Simulation summary

PBE gives As1 Ba4 Bi1 (Cmcm, #63) a volume per atom of 42.5 Å³ per atom.

PBE gives La2 O6 Ti1 V1 (P4/mmm, #123) a volume per atom of 12.2 Å³ per atom.

LDA gives O1 Se1 Sr2 (R-3m, #166) a volume per atom of 21.9 Å³ per atom.

r2SCAN predicts that ordered Hf0.5Zr0.5O2 (P-4m2, #115) (P = 6 GPa) has a volume per atom of 10.8 Å³ per atom.

PBEsol gives Al3PAs2 (Cc) a volume per atom of 22.1 Å³ per atom.

MACE-MPA-0 (machine-learned potential) predicts that AuNi2Sn (Amm2) has a volume per atom of 15.2 Å³ per atom.

PBEsol gives Mg1 O4 Sr1 (I422, #97) a volume per atom of 11.5 Å³ per atom.

PBEsol gives O6 Pb1 Sr1 Ti2 (Fm-3m, #225) (ε_biax = +2% in the (001) plane) a volume per atom of 12.3 Å³ per atom.

GFN1-xTB (tight binding) predicts that 4H-Ag (P63/mmc, #194) (initial symmetry P63/mmc) has a volume per atom of 18.9 Å³ per atom. As measured, Ag (P63/mmc) has a volume of 18.04 Å³/atom (diffraction).

PBE predicts that Co6 Ge6 Zr1 (P6/mmm, #191) (ε_biax = +1.5% in the (0001) plane) has a volume per atom of 13.6 Å³ per atom. When unstrained Co6 Ge6 Zr1 (P6/mmm) is measured, the volume is 13.32 Å³/atom (diffraction).

PBE gives Mn1 Ni9 Pt2 (P4/mmm, #123) a volume per atom of 12.0 Å³ per atom.

PET-OMAD-S (machine-learned potential) gives C1 W1 (Fm-3m, #225) a volume per atom of 10.3 Å³ per atom. In experiments on C1 W1 (P-6m2), the volume is 10.38 Å³/atom (diffraction).

revPBE+D3 gives ordered Cd0.25Zn0.75Te (Pm, #6) a volume per atom of 30.6 Å³ per atom.

EAM (force field) gives Al2 W3 (C2/m, #12) a volume per atom of 17.1 Å³ per atom.

CHGNet 0.3.0 (machine-learned potential) predicts that Mg3Tm (Pm-3m) has a volume per atom of 24.8 Å³ per atom.

SevenNet-0 (machine-learned potential) predicts that lonsdaleite (C) has a volume per atom of 5.7 Å³ per atom. Experiment gives it a volume of 5.66 Å³/atom (diffraction).

LDA predicts that Al1 In1 O3 (C2/m, #12) has a volume per atom of 10.6 Å³ per atom.

SevenNet-l3i5 (machine-learned potential) gives Cu1 O4 Zn3 (Cm, #8) a volume per atom of 12.3 Å³ per atom.

LDA gives Co1 Fe1 Mn2 (P4/mmm, #123) a volume per atom of 10.5 Å³ per atom.

CHGNet 0.3.0 (machine-learned potential) predicts that spherocobaltite (CoCO3) has a volume per atom of 9.7 Å³ per atom. Measurements on it find a volume of 9.37 Å³/atom (diffraction).

PBEsol predicts that β-CoAl (P = 10 GPa) has a volume per atom of 10.8 Å³ per atom.

bond-order (force field) predicts that zinc-blende GaAs (F-43m, #216) (ε_biax = +3% in the (001) plane) has a volume per atom of 23.4 Å³ per atom. Experiment gives unstrained GaAs (F-43m) a volume of 22.59 Å³/atom (diffraction).

PET-OMat-S (machine-learned potential) gives BaSrW2O8 (I-4) (+0.75% biaxial strain in the (001) plane) a volume per atom of 16.7 Å³ per atom.

LDA gives ordered Hf0.5Zr0.5C (R-3m, #166) (ε_biax = +2% in the (0001) plane) a volume per atom of 12.6 Å³ per atom.

MACE-MPA-0 (machine-learned potential) gives Fe1 O6 Pb2 Ta1 (P4/mmm, #123) (ε_biax = +2% in the (100) plane) a volume per atom of 13.6 Å³ per atom.

revTPSS gives cubic SrZrO3 (Pm-3m) a volume per atom of 14.4 Å³ per atom. When SrZrO3 (Pnma) is measured, the volume is 13.79 Å³/atom (diffraction).

CHGNet 0.3.0 (machine-learned potential) gives θ-Al2O3 (C2/m) (-1.6% biaxial strain in the (001) plane) a volume per atom of 9.5 Å³ per atom. When unstrained Al2O3 (C2/m) is measured, the volume is 9.37 Å³/atom (diffraction).

PET-OMat-S (machine-learned potential) predicts that In1 N7 Sc3 Y3 (R3m, #160) (uniaxial strain ∥ [0001]: +3%) has a volume per atom of 13.3 Å³ per atom.

PET-OMat-S (machine-learned potential) gives In1 N3 Y2 (C2/m, #12) a volume per atom of 14.2 Å³ per atom.

LDA gives Al2 Co1 Rh1 (Fm-3m, #225) a volume per atom of 12.0 Å³ per atom.

rev-vdW-DF2 predicts that Mo4SSe7 (Pm) (+1.2% uniaxial strain along [100]) has a volume per atom of 20.9 Å³ per atom.

PBE predicts that ordered Ba0.5Sr0.5MoO3 (P4/mmm, #123) has a volume per atom of 13.3 Å³ per atom.